Simulation summary

| Crystal | Symmetry | Case | experimental value | Functional | Remark | Result |
|---|---|---|---|---|---|---|
| tetrafluoromethane phase II | - | - | volume = 13.28 Å³/atom (diffraction) | HSE06+D3 | doubtful: the pseudopotential, basis or grid may have caused an error | mean atomic volume 13 Å³ per atom |
| RhCuAl2 | P4/mmm | - | - | WC | - | computed bandgap energy 0.0 eV |
| CdAu5P | P4/mmm | - | - | OFR2 | - | density of states within about 0.2 eV of the Fermi energy 0.367 states/eV per atom |
| PdAuIn | I4mm | ε = -2.25% along [001], all other strain components zero | - | r2SCAN+rVV10 | - | density of states within about 0.2 eV of the Fermi energy 0.331 states/eV per atom; average Fermi velocity 11.20 10⁵ m/s |